crystal	symmetry	case	functional	calculated electronic band gap [eV]	experiment
Cl₃Rb	Pnma	-	G0W0 with spin-orbit coupling	5.54	-
mercuric chromate	Imma	NM calculation	r²SCAN+rVV10	2.21	-
PoSnTh	I4/mmm	-	r²SCAN+rVV10	0.00	-
KNa2Au3P2	R-3m	-	HSE06 hybrid DFT	0.77	-
GePb₂S₃	P2₁/m	-	r²SCAN+rVV10	1.08	-
tetragonal AuCsI₃	I4/mmm	-	r2SCAN meta-GGA	0.78	band gap = 1.31 eV
Bi₂MgNi₂Zr	I-42d	-	r²SCAN+rVV10	0.27	-
Ti3O3N2	Cmcm	-	HSE06 hybrid DFT	2.73	-
BaCaAs2	P-62m	-	HSE06 hybrid DFT	0.57	-
HInSSi	P-3m1	-	evGW0	1.94	-
scandium fluoride	P-3c1	-	HSE06 hybrid DFT	7.63	-
NaAlSe2	I-42d	-	DFT (PBEsol)	2.54	-
Ga₂LiNaTe₄	C2	-	r²SCAN+rVV10	2.11	-
CsNaTe	P4/nmm	-	HSE06 hybrid DFT	2.90	-
KSbSn	R3m	-	HSE06 hybrid DFT	0.85	KSbSn (P63mc): optical gap = 0.54 eV (from a Tauc plot for an indirect gap, at an unstated temperature, by diffuse reflectance)
AlCuP₄Si₂	Pmn2₁	-	r2SCAN meta-GGA	0.82	-
Li2MgSnS4	I-4	-	r2SCAN meta-GGA	3.01	-
BiNa₅O₅	C2/m	-	DD-r²SCANH with spin-orbit coupling	3.66	-
K2AsP2	Fmmm	-	HSE06 hybrid DFT	1.15	-
Ge₃Li₇Zn₅	P3m1	-	r2SCAN meta-GGA	0.00	-
Mg₂P	Fm-3m	-	DFT (PBEsol)	0.00	-
HfNaO₆SbSr	F-43m	-	HSE06 hybrid DFT	5.46	-
ordered In₀.₂₅Al₀.₇₅As	I-42m	-	HSE06 hybrid DFT	2.14	-
AsBaHZn	P4/nmm	-	HSE06 hybrid DFT	0.94	-